Computed values

1. CdAgBi (space group P63mc): HSE06 average volume per atom 26 Å3/atom
2. MgO (space group Fm-3m), +2% [001] uniaxial strain: rigid-ion Morse (force field) average volume per atom 10 Å3/atom [lab value: unstrained MgO (Fm-3m): volume = 9.34 Å³/atom (diffraction)]
3. V3Ba2O9 (space group P21), +2.25% [001] uniaxial strain: PBEsol average volume per atom 15 Å3/atom [lab value: unstrained V3Ba2O9 (P21): volume = 14.70 Å³/atom (diffraction)]
4. PdRb2F3Cl (space group Amm2): mBEEF average volume per atom 23 Å3/atom
5. SnTiHfO6 (space group P312): PET-OMAD-S+D3(BJ) (machine-learned potential) average volume per atom 11 Å3/atom
6. Al4CuPdSc2 (space group Amm2): HSE06 average volume per atom 17 Å3/atom
7. CuSiO3 (space group R-3): PET-OMat-S (machine-learned potential) average volume per atom 9 Å3/atom
8. Ga5N2As3 (space group Imm2): r²SCAN average volume per atom 18 Å3/atom
9. VNb (space group Fd-3m): BEEF-vdW average volume per atom 16 Å3/atom
10. Cu3N (space group Pm-3m), +1.5% [111] uniaxial strain: HSE06 average volume per atom 14 Å3/atom [lab value: unstrained Cu3N (Pm-3m): volume = 13.87 Å³/atom (diffraction)]
11. Ca2TaO3 (space group C2/m): PBEsol average volume per atom 12 Å3/atom
12. Zn3Cd2MgS6 (space group P3m1): PBEsol average volume per atom 22 Å3/atom
13. KSrBi (space group P4/nmm): vdW-DF2 average volume per atom 48 Å3/atom
14. AgAu (space group Pmmn): PET-OMat-S (machine-learned potential) average volume per atom 18 Å3/atom
15. Al3PAs2 (space group P63mc), -2% uniaxial strain along [1-100]: PBEsol average volume per atom 22 Å3/atom
16. In5B2AsSb6 (space group R3m): HSE06 average volume per atom 29 Å3/atom